Experiment gives bulk MoP2 (orthorhombic Cmc21) a band gap of 0 eV (metallic, no gap). According to HSE06, the (100) face of MoP2 (molybdenum phosphide) (space group Cmc2_1) (9.4 Å thick film) has a calculated band gap Eg of 0.00 eV.
According to HISS, a film, in (110) orientation, of Rh5Ni intermetallic (~8 Å slab cut parallel to {100} of the cubic parent structure, with Co occupying the outermost Ni sites) has a calculated band gap Eg of 0.00 eV.
At the HISS level, the (010) face of ZnCd3S3Te (space group Cm) (10.3 Å thick film) shows a calculated band gap Eg of 2.85 eV.
In experiments on bulk Ca (phase not stated), the band gap is 0 eV (metallic, no gap). According to OFR2, the (0001) face of hcp Ca (space group P6_3/mmc) (9.6 Å thick film) has a calculated band gap Eg of 0.00 eV.
At the OFR2 level, the (100) surface of Ti2CuH2 (space group I4/mmm) (7.8 Å film) shows a calculated band gap Eg of 0.00 eV.
According to r2SCAN, Hf5Zr3N4 (hafnium zirconium nitride) (space group Cm) has a calculated band gap Eg of 0.00 eV.
According to HSE12s, the (110) face of Heusler AlCo2Nb (space group Fm-3m) (8.3 Å thick film) has a calculated band gap Eg of 0.00 eV.
According to HISS, Cu2CdSiS3Se (space group Cm) has a calculated band gap Eg of 2.63 eV.
According to HSE06, the (100) face of RhPt intermetallic (space group P4/nmm) (10.9 Å thick film) has a calculated band gap Eg of 0.00 eV.
At the WC level, the (101) face of Cu2SiSe4 (space group I-42m) (14.2 Å thick film) shows a calculated band gap Eg of 0.00 eV.
At the HSE06 level, V6FeIr (space group Pm-3) shows a calculated band gap Eg of 0.00 eV.
When PdSn (B31, Pnma) is measured, the band gap is 0 eV (a metal, no gap). According to HISS, PdSn intermetallic (space group P6_3/mmc) has a calculated band gap Eg of 0.00 eV.
At the HISS level, CaY2As2 (calcium yttrium arsenide) (space group P4/mbm) shows a calculated band gap Eg of 0.00 eV.
In experiments on bulk UGe3 (Pm-3m), the band gap is 0 eV (a metal, no gap). According to mBEEF, the (111) face of UGe3 (uranium germanide) (space group Pm-3m) (9.6 Å thick film) has a calculated band gap Eg of 0.00 eV.
According to r2SCAN+D3(BJ), the (110) face of K3BP2 (space group C2/c) (6.2 Å thick film) has a calculated band gap Eg of 1.71 eV.
At the HSE06 level, the (001) face of IrN2 (iridium nitride) (space group P2_1/c) (9.3 Å thick film) shows a calculated band gap Eg of 0.00 eV.
When bulk FeYO3 (Pnma) is measured, the band gap is 2.6 eV. At the PBEsol level, the (001) face of orthorhombic FeYO3 (space group Pnma) (5.1 Å thick film) shows a calculated band gap Eg of 0.00 eV.
According to PBEsol, SnCa2Sr4GeTe8 (space group C2/m) has a calculated band gap Eg of 1.59 eV.
According to PBEsol, the (010) face of Au6Ag5Sn intermetallic (space group C2/m) (13.1 Å thick film) has a calculated band gap Eg of 0.00 eV.
According to r2SCAN, Mg6Zr3Sc5 intermetallic (space group Amm2) has a calculated band gap Eg of 0.00 eV.
As measured, bulk ZnAg2GeS4 (phase not stated) has a band gap of 2.5 eV (powder). At the HSE03 level, the (010) face of wurtzite-stannite ZnAg2GeS4 (13.9 Å thick film) shows a calculated band gap Eg of 1.94 eV.
At the HSE06 level, the (11-20) face of Al2BP2As (space group P3m1) (3.7 Å thick film) shows a calculated band gap Eg of 2.39 eV.
According to r2SCAN, the (110) surface of Ge2SnTe4 (space group C2/m) (3.9 Å film) has a calculated band gap Eg of 0.00 eV.
At the r2SCAN level, the (11-20) surface of LuTlPo2 (space group R-3m) (13.2 Å film) shows a calculated band gap Eg of 1.21 eV.
At the N12 level, UReB4 (space group Cmmm) shows a calculated band gap Eg of 0.00 eV.
At the HSE06 level, a film, in (010) orientation, of LiFePb2O6 (lithium iron lead oxide) (around 8 Å in thickness, indices relative to the ordered structure's axes) (remark: not the ground state; doubtful) shows a calculated band gap Eg of 0.36 eV.
According to HSE06, the (001) face of CaCrO3 (calcium chromium oxide) (space group Pnma) (5.2 Å thick film) (remark: not the ground state) has a calculated band gap Eg of 2.30 eV.
According to HSE06, the (001) surface of CrP4 (space group C2/c) (5.3 Å film) has a calculated band gap Eg of 0.00 eV.
According to PBE0-1/3+SOC, SrBa5SO5 (space group Cm) has a calculated band gap Eg of 5.16 eV.
When bulk Mo2GaC (P63/mmc) is measured, the band gap is 0 eV (a metal, no gap). At the HSE12 level, the (11-20) face of Mo2GaC (molybdenum gallium carbide) (space group R3m) (9.0 Å thick film) shows a calculated band gap Eg of 0.00 eV.
According to r2SCAN, the (001) face of NaO2 (sodium oxide) (space group Pa-3) (10.9 Å thick film) has a calculated band gap Eg of 0.98 eV.
According to HSE06, HgCu2SiS2Te2 (space group P1) has a calculated band gap Eg of 1.10 eV.